r²SCAN gives CrMn3Co4 in I4/mmm a spectral width of the indefinite-permittivity range of 0.00 eV and a mean imaginary dielectric constant ε₂ due to interband transitions at wavelengths of 800 to 2500 nm of 53.

r2SCAN+rVV10 predicts that Rb2Y2PaS6 in C2/m has a Pa spin moment magnitude (with SOC) of 0.82 μB and a total spin magnetic moment with spin-orbit coupling of 0.93 μB per formula unit.

r²SCAN predicts that La2ScCrSe6 in P21/c has an E above hull of 21 meV/atom, a cohesive energy per atom of 4.92 eV per atom and a crystallographic density D_x of 5.70 g/cm3.

HSE06 gives CsPuSnF6 in P1 a calculated direct band gap of 3.74 eV.

r2SCAN+U predicts that Y2Mn2O7 in Fd-3m has a m(Mn) of 2.71 μB.

r²SCAN predicts that Ag4Bi3InS8 in R-3m has a PDOS(E_F) of silver 4d orbitals per eV per atom of Ag of 0.028, a PDOS(E_F) of bismuth 6s orbitals per eV per atom of Bi of 0.017, a PDOS(E_F) of bismuth 6p orbitals per eV per atom of Bi of 0.002, a PDOS(E_F) of indium 5s orbitals per eV per atom of In of 0.027, a PDOS(E_F) of indium 5p orbitals per eV per atom of In of 0.003 and a PDOS(E_F) of sulfur 3p orbitals per eV per atom of S of 0.051.

r²SCAN predicts that PrCuIn in P-62m has a real dielectric function ε_1(633 nm) of 4.0 and an imaginary part of the dielectric function at 633 nm of 21.

r2SCAN+rVV10 gives AsTe2 in C2/m a real dielectric function ε_1(633 nm) of 9.7 and an imaginary part of the dielectric function at 633 nm of 37.

r²SCAN gives KYHP3O10 in P-1 a number of 3p electrons per phosphorus atom in filled states of 1.1, a mean energy of the filled phosphorus 3p states measured from the valence band edge of -5.28 eV, a number of 2p electrons per oxygen atom in filled states of 5.0 and a mean energy of the filled oxygen 2p states measured from the valence band edge of -2.69 eV.

r2SCAN+U predicts that MnGaTaO6 in P42nm has a number of 5d electrons per tantalum atom in filled states of 2.2, a mean energy of the filled tantalum 5d states measured from the valence band edge of -4.21 eV, a number of 2p electrons per oxygen atom in filled states of 4.9 and a mean energy of the filled oxygen 2p states measured from the valence band edge of -2.96 eV.

r²SCAN gives Li3LaP2 in P-3m1 an electron mass m* in the basal (ab) plane of 0.35 m0 and an electron effective mass along [001] of 0.49 m0.

r2SCAN+U predicts that CaInMo2O8 in I-4 has an electron mass m* in the basal (ab) plane of 3.5 m0 and an electron effective mass along [001] of 29 m0.

r²SCAN predicts that MoPdPt in Pnma has a maximum ρλ over the transport axes of 18.2 ×10⁻¹⁶ Ω m².

r2SCAN+U gives BiMnSnO6 in Pc a PDOS(E_F) of bismuth 6s orbitals per eV per atom of Bi of 0.001, a PDOS(E_F) of bismuth 6p orbitals per eV per atom of Bi of 0.001, a PDOS(E_F) of manganese 3d orbitals per eV per atom of Mn of 0.040, a PDOS(E_F) of tin 5s orbitals per eV per atom of Sn of 0.00, a PDOS(E_F) of tin 5p orbitals per eV per atom of Sn of 0.001 and a PDOS(E_F) of oxygen 2p orbitals per eV per atom of O of 0.009.

r2SCAN+U predicts that Ba6Co5O15 in P1 has a C44 of 60.4 GPa, a C55 of 60.1 GPa, a C66 of 61.8 GPa, a C14 of 10.8 GPa, a C15 of 6.3 GPa and a C16 of 8.1 GPa.

HSE06 gives CoMnO4 in C2/c a calculated bandgap of 2.54 eV.

As measured, BaMgF4 (Cmc21) has an optical gap of 9.5 eV (absorption onset from transmission and excitation spectra). r²SCAN gives barium magnesium tetrafluoride (BaMgF4) in Cmcm a r2SCAN E_g w/o SOC of 8.16 eV.

HSE06 gives RbHgI in P4/nmm a calculated bandgap of 1.85 eV.

r²SCAN predicts that Zr2Fe3Ni in P63/mmc has a volume-normalized absorption cross section of a small nanosphere in water (400–700 nm) of 12 μm²/μm³ and a volume-normalized absorption cross section of a small nanosphere in water (700–1350 nm) of 3.2 μm²/μm³.

r²SCAN gives Sc5NbRu6 in Immm an interband contribution to ε_2 at 0.5 eV of 41, an interband contribution to ε_2 at 0.75 eV of 21, an interband contribution to ε_2 at 1 eV of 8.1, an interband contribution to ε_2 at 1.25 eV of 5.6, an interband contribution to ε_2 at 1.5 eV of 12 and an interband contribution to ε_2 at 2 eV of 18.

r2SCAN+rVV10 shifted to the HSE06 gap predicts that C18H24K2O8S2 in P-1 has an absorption threshold for vertical transitions at α = 1 μm⁻¹ of 5.16 eV, a calculated blueshift of the absorption onset from the bandgap of 0.03 eV, an absorption threshold for vertical transitions at α = 10 μm⁻¹ of 5.16 eV, a direct absorption coefficient at 589 nm of 0.00 per μm and an ideal solar cell efficiency for a 0.5 μm thick absorber with direct absorption only of 0.0 %.

r²SCAN gives Sc5PtAg4 in P4/mmm an average Bader volume per Sc atom of 11.7 Å³, an average Bader volume per Pt atom of 27.6 Å³ and an average Bader volume per Ag atom of 27.1 Å³.

r2SCAN+rVV10 predicts that In3SnBi in P21/m has a C46 of 0.5 GPa.

r2SCAN with spin–orbit coupling predicts that Cs3GeS3 in C2/m has a valence-band spin splitting of 0.00 meV, a valence-band linear Rashba/Dresselhaus spin-splitting coefficient of 0.00 eV Å, a conduction-electron spin splitting of 0.00 meV and a conduction band spin splitting parameter α_c of 0.00 eV Å.

r2SCAN+rVV10 gives AlPSe3S in P1 a m_e* (DOS) of 0.66 m0, an effective conduction band density of states (300 K) of 1.3e+19 cm⁻³, an energy offset of the second conduction band from the first of 1.45 eV, a hole effective mass of 1.0 m0, a m_h* (DOS) of 1.2 m0 and an effective density of states in the valence band at 300 K of 3.4e+19 cm⁻³.

r²SCAN gives FrNp2O6 in P-1 an electron effective mass m* of 5.20 m0.

r2SCAN+U+rVV10 predicts that Mn2BrCl4 in Fdd2 has a maximum ρλ over the transport axes of 469 ×10⁻¹⁶ Ω m².

HSE06 predicts that C10H5FO3 in P-1 has a calculated direct band gap of 2.92 eV and a calculated band gap with SOC of 2.86 eV.

r2SCAN shifted to the HSE06 gap predicts that CaGd4O7 in P-1 has a 589 nm refractive index along an indicatrix axis inclined at 50° to b of 1.97, a 589 nm refractive index for polarization 32° off the c-axis of 2.01 and a n (λ = 589 nm, E nearly ⊥ bc) of 2.02.

r²SCAN gives V2MnAl in Immm a rigidity modulus of 81.9 GPa, a Young's modulus of elasticity of 192 GPa, a lateral contraction ratio ν of 0.17, a crystallographic density D_x of 5.59 g/cm3, a bulk modulus of elasticity of 98.1 GPa and an A_U of 0.58.

r²SCAN gives defect chalcopyrite zinc gallium sulfide a K_0 of 51 GPa.

r²SCAN gives Y2IrB10 in Pbam a C11 of 369 GPa, a C12 of 189 GPa, a C13 of 54.9 GPa, a C22 of 367 GPa, a C23 of 51.9 GPa and a C33 of 465 GPa.